Computed values

[PBE+U] V₂FeSr₃O₉ in P-3m1, #164: max. atomic spin moment m_s = 4.230 μ_B
[EAM (force field)] β-Co: cell volume per atom = 11.2 A^3/atom; vs observed: volume 11.17 Å³/atom (diffraction)
[DFT-PBE] AlTa₃C₂ in P6₃/mmc, #194, uniaxial strain ε = +2% along [1-100]: lattice parameter a = 3.145 Å, c = 19.16 Å, ρ = 12.15 g/cm³, ⟨d_NN⟩ = 2.311 Å, minimum first-shell coordination distance d_min of C = 2.194 Å, maximum distance from C to its first-shell neighbors = 2.242 Å; vs observed: unstrained AlTa3C2 (P63/mmc): a = 3.1, c = 19.2 Å (293 K, diffraction), density 12.2 g/cm³ (theoretical density from lattice parameters)
[DFT-PBEsol] CuAl₂ in I4/mmm, #139, at 12 gigapascals: calculated E_g = 0.00 eV; vs observed: CuAl2 (CuAl2 type, I4/mcm) at ambient pressure: band gap 0 eV (a metal, no gap)
[DFT-PBE] Zn₅SnS₆ in P3m1, #156: electron effective mass m* = 0.77 m_0
[revPBE] NiCoIrSi₆ in Imm2, #44: near-Fermi-level density of states (DOS, window half-width ≈ 0.2 eV) = 0.255 states/eV per atom
[PET-OMAD-S (machine-learned potential)] fluorite-type NiSi₂, uniaxial strain ε = -1% along [001]: cell volume per atom = 13.0 A^3/atom; vs observed: unstrained NiSi2 (Fm-3m): volume 13.17 Å³/atom (diffraction)
[DFT-r2SCAN] GaBP₂ in P-4m2, #115, Pmm2 ordering, 33% unlike pairs: relative energy E_rel (reference: P-4m2 ordering) = 0.000 meV per atom